First-principles data

compound  space group  system  functional  average volume per atom [Å³/atom]  measured
AuSn2  Pnnm  +1.5% biaxial strain in the (010) plane  rev-vdW-DF2  26.0  unstrained AuSn2 (Pbca): volume = 23.72 Å³/atom (diffraction)
Pd2Si2TiZr  P-4m2  -  DFT (PBEsol)  17.4  -
VW3  I4/mmm  -  SevenNet-0 (machine-learned potential)  15.5  -
Bi2LaPd  P4/nmm  -  N12  26.5  -
AlCs2H6K  Fm-3m  -  DFT (r2SCAN)  17.3  -
CaCd2K2Te4  C2/m  -  MACE-MPA-0 (machine-learned potential)  36.5  -
Au2Pt  C2/m  -2.4% uniaxial strain along [100]  hybrid DFT (HSE06)  16.7  -
MnNbTaW  Imm2  -  MACE-MPA-0 (machine-learned potential)  15.9  -